[r2SCAN] ordered BaSe1.5S0.5 [No. 1]: lattice constant a = 4.928 Å, lattice constant b = 5.386 Å, lattice constant c = 8.578 Å, density = 4.596 g/cm³, mean distance to the nearest neighbour = 2.648 Å, mean distance from Se to its nearest neighbour = 2.380 Å
[PBEsol] TiSrO3 [No. 161]: lattice constant a = 5.507 Å, lattice constant c = 13.46 Å, density = 5.169 g/cm³, mean distance to the nearest neighbour = 2.045 Å [observed: TiSrO3 (isometric, Pm-3m): density 5.13 g/cm³ (single crystal)]
[r2SCAN] HgZrSc4 [No. 123]: lattice constant a = 3.245 Å, lattice constant c = 13.37 Å, density = 5.565 g/cm³, mean distance to the nearest neighbour = 3.125 Å, mean distance from Hg to its 8 nearest neighbours = 3.043 Å
[r2SCAN] Ga5AlSb6 [C222]: lattice constant a = 6.142 Å, lattice constant b = 18.41 Å, lattice constant c = 6.142 Å, density = 5.290 g/cm³, mean distance to the nearest neighbour = 2.657 Å
[r2SCAN] ramsdellite TiO2 [Pnma], -1.2% biaxial strain in the (100) plane: lattice constant a = 9.502 Å, lattice constant b = 2.924 Å, lattice constant c = 4.828 Å, density = 3.955 g/cm³, mean distance to the nearest neighbour = 1.877 Å, shortest distance from O to its first shell of neighbours = 1.869 Å [observed: TiO2 (Pnma): a = 9.459, b = 2.958, c = 4.902 Å (diffraction, on the paper's own axes); unstrained TiO2 (TiO2-R (ramsdellite), Pnma): density 3.87 g/cm³]
[r2SCAN] In3Rh2 [No. 164], uniaxially strained by -2.4% along [0001]: lattice constant a = 4.519 Å, lattice constant c = 5.362 Å, density = 9.636 g/cm³, mean distance to the nearest neighbour = 2.682 Å, shortest distance from In to its first shell of neighbours = 2.670 Å, longest distance from In to its first shell of neighbours = 3.220 Å
[r2SCAN] GaZr3N [No. 63]: lattice constant a = 3.397 Å, lattice constant b = 11.42 Å, lattice constant c = 8.847 Å, density = 6.918 g/cm³, mean distance to the nearest neighbour = 2.382 Å, mean distance from Zr to its 2 nearest neighbours = 2.278 Å
[r2SCAN] ordered Ga0.25Al0.75P0.25As0.75 [No. 8], biaxially strained by -1.5% in the (010) plane: lattice constant a = 12.99 Å, lattice constant b = 4.014 Å, lattice constant c = 6.784 Å, density = 3.875 g/cm³, mean distance to the nearest neighbour = 2.393 Å, shortest distance from P to its first shell of neighbours = 2.355 Å